First-principles data

SCAN+rVV10 gives B1 indium monoselenide a volume of 24.9 Å³/atom. rVV10 gives Ni5B2 [Cmmm, #65] a volume of 9.5 Å³/atom. PET-OMat-S (machine-learned potential) predicts that CuAg5Sn2 [Pm, #6] has a volume of 18.7 Å³/atom. MACE-MPA-0+D3(BJ) (machine-learned potential) gives carbon dioxide (CO2) [P42/mnm, #136] (initial structure: P41212) (remark: doubtful: it relaxed to a cell whose proportions differ from the given one's by over 8%) a volume of 17.1 Å³/atom. In the lab, CO2 (Pa-3) shows a volume of 14.82 Å³/atom (150 K, diffraction). r2SCAN+rVV10 gives Ni5SnS2 [I4/mmm, #139] a volume of 14.2 Å³/atom. PBEsol gives WMnFeGa [F-43m, #216] a volume of 12.2 Å³/atom. rev-vdW-DF2 gives zirconium molybdate (ZrMo2O8) [P-3m1, #164] ([1-100] axis strained uniaxially by -1%) (remark: doubtful: it relaxed to a cell whose proportions differ from the given one's by over 8%) a volume of 15.8 Å³/atom. In the lab, unstrained ZrMo2O8 (C2/c) shows a volume of 13.00 Å³/atom (diffraction). r2SCAN+D3(BJ) gives 21H-silicon carbide [P3m1, #156] ((0001) in-plane biaxial strain of -1%) a volume of 10.0 Å³/atom. In experiments on unstrained SiC (R3m), the volume is 10.33 Å³/atom (diffraction).